First-principles data

A15 AlNb$_{3}$ (Pm$\bar{3}$n)
functional: DFT-LDA
average volume per atom: 16.6 Å3/atom

In$_{4}$Lu$_{2}$C$_{3}$At$_{6}$ (C2/m)
functional: rev-vdW-DF2
average volume per atom: 26.6 Å3/atom

Sn$_{3}$Ba (P6$_{3}$/mmc)
functional: PET-OMAD-S (machine-learned potential)
average volume per atom: 30.6 Å3/atom
measured: volume 30.93 Å³/atom (120 K, diffraction)

Al$_{3}$AgIn$_{2}$Ti$_{2}$ (Pmmm)
functional: GGA-PBEsol
average volume per atom: 17.1 Å3/atom

Bi$_{2}$Au$_{3}$Mg$_{8}$ (Cmmm)
functional: r2SCAN meta-GGA
average volume per atom: 23.0 Å3/atom

ordered ZnTe$_{0.75}$S$_{0.25}$ (P$\bar{4}$3m)
functional: r2SCAN+rVV10
average volume per atom: 25.8 Å3/atom

Pb2GeBr6 (P-31m)
functional: r2SCAN+rVV10
average volume per atom: 33.3 Å3/atom

L21 GaNi$_{2}$Hf
functional: SevenNet-l3i5 (machine-learned potential)
average volume per atom: 14.0 Å3/atom
measured: volume 13.81 Å³/atom (diffraction)

NiPd$_{5}$ (P4/mmm)
functional: r2SCAN meta-GGA
average volume per atom: 14.3 Å3/atom

ZnKAsO$_{4}$ (C2)
functional: r2SCAN meta-GGA
average volume per atom: 17.2 Å3/atom

Mg$_{3}$BeS$_{4}$ (I$\bar{4}$2m)
functional: r2SCAN meta-GGA
average volume per atom: 20.3 Å3/atom

In4TeSe2S (P2/m)
functional: PET-MAD-S 1.6+D3(BJ) (machine-learned potential)
average volume per atom: 30.1 Å3/atom

NiCo$_{6}$Ti$_{5}$ (Immm)
functional: r2SCAN meta-GGA
average volume per atom: 12.3 Å3/atom

Cu$_{3}$Ti$_{4}$ (P6/mmm)
functional: GGA-PBEsol
average volume per atom: 14.1 Å3/atom

InCuSeS (Cc)
functional: HSE06 hybrid DFT
average volume per atom: 23.1 Å3/atom

LiSi$_{2}$As$_{3}$ (Imm2)
functional: PET-MAD-S 1.6 (machine-learned potential)
average volume per atom: 21.6 Å3/atom

Cd2Zn3S4Se (I-4m2)
functional: GGA-PBEsol
average volume per atom: 22.0 Å3/atom

SrNiSi2 (R3m)
functional: GGA-PBEsol
average volume per atom: 18.9 Å3/atom

InLa$_{3}$C (Pm$\bar{3}$m)
functional: GGA-PBEsol
average volume per atom: 27.6 Å3/atom

PdSrTe (P$\bar{6}$m2)
functional: PET-MAD-S 1.6 (machine-learned potential)
average volume per atom: 26.7 Å3/atom

ordered Mg$_{0.25}$Zn$_{0.75}$CN$_{2}$ (R$\bar{3}$m)
functional: HSE06 hybrid DFT
average volume per atom: 10.8 Å3/atom

Ba2PN3 (P-1)
functional: HSE06 hybrid DFT
average volume per atom: 17.1 Å3/atom

Rh$_{3}$Nb$_{2}$Mg (P4/mmm)
functional: PET-MAD-S 1.6 (machine-learned potential)
average volume per atom: 15.4 Å3/atom

GaCoGe (P4/nmm)
functional: GGA-PBEsol
average volume per atom: 14.0 Å3/atom

Mg4TiIn (Amm2)
functional: SevenNet-l3i5 (machine-learned potential)
average volume per atom: 21.8 Å3/atom

V$_{4}$N (Pm$\bar{3}$m)
functional: PET-OMAD-S (machine-learned potential)
average volume per atom: 11.7 Å3/atom

In3NAsSb (Cm)
functional: r2SCAN meta-GGA
average volume per atom: 25.2 Å3/atom

CsTcF6 (R-3m)
functional: vdW-DF-C09
average volume per atom: 17.1 Å3/atom

Fe3Ni5 (Cmmm)
functional: HSE06 hybrid DFT
average volume per atom: 11.4 Å3/atom

AuV$_{2}$S$_{4}$ (Imm2)
functional: GGA-PBEsol
average volume per atom: 18.2 Å3/atom

InHf$_{2}$B$_{2}$ (Cmmm)
functional: PET-MAD-S 1.6 (machine-learned potential)
remark: doubtful: it relaxed to a cell whose proportions differ from the given one's by over 8%
average volume per atom: 15.2 Å3/atom

BiZrSc (P4/nmm)
functional: GGA-PBEsol
average volume per atom: 23.6 Å3/atom